Computed values

With HSE06 hybrid DFT, we obtain for zinc-blende aluminum antimonide a lattice thermal conductivity along a at 300 K by the Boltzmann equation in HSE06 of 60.69 W/(m K), a lattice thermal conductivity along b at 300 K by the Boltzmann equation in HSE06 of 60.69 W/(m K), a lattice thermal conductivity along c at 300 K by the Boltzmann equation in HSE06 of 60.69 W/(m K), a free path beyond which half of the heat is carried at 300 K by the Boltzmann equation in HSE06 of 340.9 nm, a mean lattice thermal conductivity with one isotope of each element at 300 K by the Boltzmann equation in HSE06 of 63.96 W/(m K) and a share of the heat-carrying phonons' scattering that is by four-phonon collisions at 300 K by the Boltzmann equation in HSE06 of 22.6 %. In the lab, it shows a thermal conductivity of 57 W/(m K) (300 K, handbook value) and a thermal conductivity of 0.6 W/(cm K) (298 K, lattice part).
Calculations on AlGeO<sub>3</sub> [P-31m] with HSE06 hybrid DFT yield a lattice thermal conductivity along a at 300 K by the Boltzmann equation in HSE06 of 50.64 W/(m K), a lattice thermal conductivity along b at 300 K by the Boltzmann equation in HSE06 of 50.64 W/(m K), a lattice thermal conductivity along c at 300 K by the Boltzmann equation in HSE06 of 33.86 W/(m K), a free path beyond which half of the heat is carried at 300 K by the Boltzmann equation in HSE06 of 218.1 nm, a mean lattice thermal conductivity with one isotope of each element at 300 K by the Boltzmann equation in HSE06 of 46.74 W/(m K) and a share of the heat-carrying phonons' scattering that is by four-phonon collisions at 300 K by the Boltzmann equation in HSE06 of 2.0 %.
With HSE06 hybrid DFT, we obtain for ordered CuCd<sub>0.5</sub>Zn<sub>1.5</sub>GaS<sub>4</sub> [P1] a lattice thermal conductivity along a at 300 K by the Boltzmann equation in HSE06 of 8.70 W/(m K), a lattice thermal conductivity along b at 300 K by the Boltzmann equation in HSE06 of 8.32 W/(m K), a lattice thermal conductivity along c at 300 K by the Boltzmann equation in HSE06 of 7.73 W/(m K), a free path beyond which half of the heat is carried at 300 K by the Boltzmann equation in HSE06 of 252.3 nm, a mean lattice thermal conductivity with one isotope of each element at 300 K by the Boltzmann equation in HSE06 of 8.35 W/(m K) and a share of the heat-carrying phonons' scattering that is by four-phonon collisions at 300 K by the Boltzmann equation in HSE06 of 13.4 %.
Calculations on tantalum(V) nitride [Cmcm] with HSE06 hybrid DFT yield a lattice thermal conductivity along a at 300 K by the Boltzmann equation in HSE06 of 17.88 W/(m K), a lattice thermal conductivity along b at 300 K by the Boltzmann equation in HSE06 of 11.68 W/(m K), a lattice thermal conductivity along c at 300 K by the Boltzmann equation in HSE06 of 14.81 W/(m K), a free path beyond which half of the heat is carried at 300 K by the Boltzmann equation in HSE06 of 79.3 nm, a mean lattice thermal conductivity with one isotope of each element at 300 K by the Boltzmann equation in HSE06 of 14.79 W/(m K) and a share of the heat-carrying phonons' scattering that is by four-phonon collisions at 300 K by the Boltzmann equation in HSE06 of 5.0 %.
With HSE06 hybrid DFT, we obtain for double perovskite Ca<sub>2</sub>ScNbO<sub>6</sub> a lattice thermal conductivity along a at 300 K by the Boltzmann equation in HSE06 of 4.87 W/(m K), a lattice thermal conductivity along b at 300 K by the Boltzmann equation in HSE06 of 4.62 W/(m K), a lattice thermal conductivity along c at 300 K by the Boltzmann equation in HSE06 of 5.01 W/(m K), a free path beyond which half of the heat is carried at 300 K by the Boltzmann equation in HSE06 of 26.1 nm, a mean lattice thermal conductivity with one isotope of each element at 300 K by the Boltzmann equation in HSE06 of 4.86 W/(m K) and a share of the heat-carrying phonons' scattering that is by four-phonon collisions at 300 K by the Boltzmann equation in HSE06 of 10.5 %.
Calculations on barium tetratitanate [Pmmn] with HSE06 hybrid DFT yield a lattice thermal conductivity along a at 300 K by the Boltzmann equation in HSE06 of 3.36 W/(m K), a lattice thermal conductivity along b at 300 K by the Boltzmann equation in HSE06 of 1.54 W/(m K), a lattice thermal conductivity along c at 300 K by the Boltzmann equation in HSE06 of 1.89 W/(m K), a free path beyond which half of the heat is carried at 300 K by the Boltzmann equation in HSE06 of 1.8 nm, a mean lattice thermal conductivity with one isotope of each element at 300 K by the Boltzmann equation in HSE06 of 2.28 W/(m K) and a share of the heat-carrying phonons' scattering that is by four-phonon collisions at 300 K by the Boltzmann equation in HSE06 of 11.7 %. Measurements on it find a thermal conductivity of 0.02 W/(cm K) (ceramic, 298 K).
With HSE06 hybrid DFT, we obtain for stannite-type CZGS a lattice thermal conductivity along a at 300 K by the Boltzmann equation in HSE06 of 8.42 W/(m K), a lattice thermal conductivity along b at 300 K by the Boltzmann equation in HSE06 of 8.42 W/(m K), a lattice thermal conductivity along c at 300 K by the Boltzmann equation in HSE06 of 7.40 W/(m K), a free path beyond which half of the heat is carried at 300 K by the Boltzmann equation in HSE06 of 154.1 nm, a mean lattice thermal conductivity with one isotope of each element at 300 K by the Boltzmann equation in HSE06 of 8.17 W/(m K) and a share of the heat-carrying phonons' scattering that is by four-phonon collisions at 300 K by the Boltzmann equation in HSE06 of 14.0 %.
With HSE06 hybrid DFT, we obtain for LiNdTi2O6 [Pmc21] a lattice thermal conductivity along a at 300 K by the Boltzmann equation in HSE06 of 4.14 W/(m K), a lattice thermal conductivity along b at 300 K by the Boltzmann equation in HSE06 of 3.84 W/(m K), a lattice thermal conductivity along c at 300 K by the Boltzmann equation in HSE06 of 3.80 W/(m K), a free path beyond which half of the heat is carried at 300 K by the Boltzmann equation in HSE06 of 31.7 nm, a mean lattice thermal conductivity with one isotope of each element at 300 K by the Boltzmann equation in HSE06 of 3.95 W/(m K) and a share of the heat-carrying phonons' scattering that is by four-phonon collisions at 300 K by the Boltzmann equation in HSE06 of 4.8 %.
Calculations on La<sub>2</sub>Pt<sub>2</sub>O<sub>7</sub> [Fd-3m] with HSE06 hybrid DFT yield a lattice thermal conductivity along a at 300 K by the Boltzmann equation in HSE06 of 13.09 W/(m K), a lattice thermal conductivity along b at 300 K by the Boltzmann equation in HSE06 of 13.09 W/(m K), a lattice thermal conductivity along c at 300 K by the Boltzmann equation in HSE06 of 13.09 W/(m K), a free path beyond which half of the heat is carried at 300 K by the Boltzmann equation in HSE06 of 134.5 nm, a mean lattice thermal conductivity with one isotope of each element at 300 K by the Boltzmann equation in HSE06 of 13.11 W/(m K) and a share of the heat-carrying phonons' scattering that is by four-phonon collisions at 300 K by the Boltzmann equation in HSE06 of 5.1 %.
With HSE06 hybrid DFT, we obtain for lithium aluminum selenide [I-42d] a lattice thermal conductivity along a at 300 K by the Boltzmann equation in HSE06 of 10.96 W/(m K), a lattice thermal conductivity along b at 300 K by the Boltzmann equation in HSE06 of 10.96 W/(m K), a lattice thermal conductivity along c at 300 K by the Boltzmann equation in HSE06 of 14.43 W/(m K), a free path beyond which half of the heat is carried at 300 K by the Boltzmann equation in HSE06 of 145.0 nm, a mean lattice thermal conductivity with one isotope of each element at 300 K by the Boltzmann equation in HSE06 of 12.79 W/(m K) and a share of the heat-carrying phonons' scattering that is by four-phonon collisions at 300 K by the Boltzmann equation in HSE06 of 12.7 %.
Calculations on fergusonite YNbO4 [C2/c] with HSE06 hybrid DFT yield a lattice thermal conductivity along a at 300 K by the Boltzmann equation in HSE06 of 5.29 W/(m K), a lattice thermal conductivity along b at 300 K by the Boltzmann equation in HSE06 of 3.78 W/(m K), a lattice thermal conductivity along c at 300 K by the Boltzmann equation in HSE06 of 5.35 W/(m K), a free path beyond which half of the heat is carried at 300 K by the Boltzmann equation in HSE06 of 12.4 nm, a mean lattice thermal conductivity with one isotope of each element at 300 K by the Boltzmann equation in HSE06 of 4.80 W/(m K) and a share of the heat-carrying phonons' scattering that is by four-phonon collisions at 300 K by the Boltzmann equation in HSE06 of 8.0 %.
Calculations on calcium metagermanate [R-3] with HSE06 hybrid DFT yield a lattice thermal conductivity along a at 300 K by the Boltzmann equation in HSE06 of 10.90 W/(m K), a lattice thermal conductivity along b at 300 K by the Boltzmann equation in HSE06 of 10.90 W/(m K), a lattice thermal conductivity along c at 300 K by the Boltzmann equation in HSE06 of 7.69 W/(m K), a free path beyond which half of the heat is carried at 300 K by the Boltzmann equation in HSE06 of 47.5 nm, a mean lattice thermal conductivity with one isotope of each element at 300 K by the Boltzmann equation in HSE06 of 9.92 W/(m K) and a share of the heat-carrying phonons' scattering that is by four-phonon collisions at 300 K by the Boltzmann equation in HSE06 of 2.9 %.
With HSE06+D3, we obtain for InGeSe [R-3m] a lattice thermal conductivity along a at 300 K by the Boltzmann equation in HSE06 of 16.66 W/(m K), a lattice thermal conductivity along b at 300 K by the Boltzmann equation in HSE06 of 16.66 W/(m K), a lattice thermal conductivity along c at 300 K by the Boltzmann equation in HSE06 of 2.76 W/(m K), a share of the heat-carrying phonons' scattering that is by four-phonon collisions at 300 K by the Boltzmann equation in HSE06 of 13.5 %, a lattice thermal conductivity in its best direction at 300 K by the Boltzmann equation in HSE06 of 16.66 W/(m K) and a free path beyond which half of the heat is carried at 300 K by the Boltzmann equation in HSE06 of 88.7 nm.
Calculations on Cu2ZnO4 [I41/amd] with HSE06 hybrid DFT yield a lattice thermal conductivity along a at 300 K by the Boltzmann equation in HSE06 of 38.56 W/(m K), a lattice thermal conductivity along b at 300 K by the Boltzmann equation in HSE06 of 38.56 W/(m K), a lattice thermal conductivity along c at 300 K by the Boltzmann equation in HSE06 of 7.61 W/(m K), a free path beyond which half of the heat is carried at 300 K by the Boltzmann equation in HSE06 of 59.8 nm, a mean lattice thermal conductivity with one isotope of each element at 300 K by the Boltzmann equation in HSE06 of 29.72 W/(m K) and a share of the heat-carrying phonons' scattering that is by four-phonon collisions at 300 K by the Boltzmann equation in HSE06 of 6.3 %.
With HSE06 hybrid DFT, we obtain for β-aluminium titanate [Cmcm] a lattice thermal conductivity along a at 300 K by the Boltzmann equation in HSE06 of 10.72 W/(m K), a lattice thermal conductivity along b at 300 K by the Boltzmann equation in HSE06 of 12.55 W/(m K), a lattice thermal conductivity along c at 300 K by the Boltzmann equation in HSE06 of 10.86 W/(m K), a free path beyond which half of the heat is carried at 300 K by the Boltzmann equation in HSE06 of 95.5 nm, a mean lattice thermal conductivity with one isotope of each element at 300 K by the Boltzmann equation in HSE06 of 11.40 W/(m K) and a share of the heat-carrying phonons' scattering that is by four-phonon collisions at 300 K by the Boltzmann equation in HSE06 of 10.1 %. In the lab, Al2TiO5 (Cmcm) shows a thermal conductivity of 2 W/(m K) and a thermal conductivity of 2 W/(m K) (orthorhombic, ceramic, 293 K).
Calculations on barium manganese niobate [P-3m1] with HSE06 hybrid DFT (remark: without scattering by spins) yield a lattice thermal conductivity along a at 300 K by the Boltzmann equation in HSE06 of 3.55 W/(m K), a lattice thermal conductivity along b at 300 K by the Boltzmann equation in HSE06 of 3.55 W/(m K), a lattice thermal conductivity along c at 300 K by the Boltzmann equation in HSE06 of 2.87 W/(m K), a mean lattice thermal conductivity with one isotope of each element at 300 K by the Boltzmann equation in HSE06 of 3.33 W/(m K) and a lattice thermal conductivity in its best direction at 300 K by the Boltzmann equation in HSE06 of 3.55 W/(m K).
With HSE06 hybrid DFT, we obtain for Sc<sub>2</sub>GaTe [Cmcm] (remark: without scattering by electrons; metallic, and in good metals electrons carry most of the heat; the lattice part leaves out scattering by electrons, so may be too high) a lattice thermal conductivity along a at 300 K by the Boltzmann equation in HSE06 of 9.14 W/(m K), a lattice thermal conductivity along b at 300 K by the Boltzmann equation in HSE06 of 2.97 W/(m K), a lattice thermal conductivity along c at 300 K by the Boltzmann equation in HSE06 of 9.81 W/(m K), a mean lattice thermal conductivity with one isotope of each element at 300 K by the Boltzmann equation in HSE06 of 7.47 W/(m K) and a lattice thermal conductivity in its best direction at 300 K by the Boltzmann equation in HSE06 of 9.81 W/(m K).
Calculations on chalcopyrite BeSnAs<sub>2</sub> [I-42d] with HSE06 hybrid DFT yield a lattice thermal conductivity along a at 300 K by the Boltzmann equation in HSE06 of 28.23 W/(m K), a lattice thermal conductivity along b at 300 K by the Boltzmann equation in HSE06 of 28.23 W/(m K), a lattice thermal conductivity along c at 300 K by the Boltzmann equation in HSE06 of 24.99 W/(m K), a free path beyond which half of the heat is carried at 300 K by the Boltzmann equation in HSE06 of 253.1 nm, a mean lattice thermal conductivity with one isotope of each element at 300 K by the Boltzmann equation in HSE06 of 29.11 W/(m K) and a share of the heat-carrying phonons' scattering that is by four-phonon collisions at 300 K by the Boltzmann equation in HSE06 of 7.2 %.
Calculations on ilmenite-type MgGeO3 [R-3] with HSE06 hybrid DFT yield a lattice thermal conductivity along a at 300 K by the Boltzmann equation in HSE06 of 17.62 W/(m K), a lattice thermal conductivity along b at 300 K by the Boltzmann equation in HSE06 of 17.62 W/(m K), a lattice thermal conductivity along c at 300 K by the Boltzmann equation in HSE06 of 13.70 W/(m K), a free path beyond which half of the heat is carried at 300 K by the Boltzmann equation in HSE06 of 62.3 nm, a mean lattice thermal conductivity with one isotope of each element at 300 K by the Boltzmann equation in HSE06 of 16.74 W/(m K) and a share of the heat-carrying phonons' scattering that is by four-phonon collisions at 300 K by the Boltzmann equation in HSE06 of 2.8 %.
Calculations on CaWN3 [C2/m] with HSE06 hybrid DFT yield a lattice thermal conductivity along a at 300 K by the Boltzmann equation in HSE06 of 3.58 W/(m K), a lattice thermal conductivity along b at 300 K by the Boltzmann equation in HSE06 of 7.04 W/(m K), a lattice thermal conductivity along c at 300 K by the Boltzmann equation in HSE06 of 4.13 W/(m K), a free path beyond which half of the heat is carried at 300 K by the Boltzmann equation in HSE06 of 16.8 nm, a mean lattice thermal conductivity with one isotope of each element at 300 K by the Boltzmann equation in HSE06 of 4.98 W/(m K) and a share of the heat-carrying phonons' scattering that is by four-phonon collisions at 300 K by the Boltzmann equation in HSE06 of 5.0 %.
With HSE06 hybrid DFT, we obtain for aluminum iodate [P6<sub>3</sub>] a lattice thermal conductivity along a at 300 K by the Boltzmann equation in HSE06 of 1.77 W/(m K), a lattice thermal conductivity along b at 300 K by the Boltzmann equation in HSE06 of 1.77 W/(m K), a lattice thermal conductivity along c at 300 K by the Boltzmann equation in HSE06 of 1.90 W/(m K), a free path beyond which half of the heat is carried at 300 K by the Boltzmann equation in HSE06 of 22.0 nm, a mean lattice thermal conductivity with one isotope of each element at 300 K by the Boltzmann equation in HSE06 of 1.82 W/(m K) and a share of the heat-carrying phonons' scattering that is by four-phonon collisions at 300 K by the Boltzmann equation in HSE06 of 9.8 %.
Calculations on PbCuF<sub>6</sub> [P-1] with HSE06 hybrid DFT (remark: without scattering by spins) yield a lattice thermal conductivity along a at 300 K by the Boltzmann equation in HSE06 of 2.72 W/(m K), a lattice thermal conductivity along b at 300 K by the Boltzmann equation in HSE06 of 2.14 W/(m K), a lattice thermal conductivity along c at 300 K by the Boltzmann equation in HSE06 of 3.46 W/(m K), a mean lattice thermal conductivity with one isotope of each element at 300 K by the Boltzmann equation in HSE06 of 2.57 W/(m K) and a lattice thermal conductivity in its best direction at 300 K by the Boltzmann equation in HSE06 of 3.49 W/(m K).
With HSE06 hybrid DFT, we obtain for barium iodate [C2/c] a lattice thermal conductivity along a at 300 K by the Boltzmann equation in HSE06 of 1.06 W/(m K), a lattice thermal conductivity along b at 300 K by the Boltzmann equation in HSE06 of 0.66 W/(m K), a lattice thermal conductivity along c at 300 K by the Boltzmann equation in HSE06 of 1.26 W/(m K), a free path beyond which half of the heat is carried at 300 K by the Boltzmann equation in HSE06 of 8.1 nm, a mean lattice thermal conductivity with one isotope of each element at 300 K by the Boltzmann equation in HSE06 of 1.03 W/(m K) and a share of the heat-carrying phonons' scattering that is by four-phonon collisions at 300 K by the Boltzmann equation in HSE06 of 15.1 %.
With HSE06 hybrid DFT, we obtain for chalcopyrite MgSiAs2 [I-42d] a lattice thermal conductivity along a at 300 K by the Boltzmann equation in HSE06 of 19.93 W/(m K), a lattice thermal conductivity along b at 300 K by the Boltzmann equation in HSE06 of 19.93 W/(m K), a lattice thermal conductivity along c at 300 K by the Boltzmann equation in HSE06 of 19.91 W/(m K), a free path beyond which half of the heat is carried at 300 K by the Boltzmann equation in HSE06 of 227.3 nm, a mean lattice thermal conductivity with one isotope of each element at 300 K by the Boltzmann equation in HSE06 of 20.16 W/(m K) and a share of the heat-carrying phonons' scattering that is by four-phonon collisions at 300 K by the Boltzmann equation in HSE06 of 11.0 %.